Simulation summary

According to LDA, Pb substituting for Ga (next to 3 As and 1 P) in Ga7P4As3 [Imm2] (1 in 14) has a computed widest band gap in the vicinity of the Fermi level of 0.305 eV and a computed energy separation between the highest filled and lowest empty states of 0.000 eV. According to HSE06, CuFeSb [P4/nmm] has a density of states within about 0.2 eV of the Fermi energy of 0.208 states/eV per atom, a spin polarisation near the Fermi level of 19.27 % and a largest on-site spin moment of 2.983 μB. Experiment gives it an ordered moment of 1.5 μB (for Fe, neutron powder diffraction).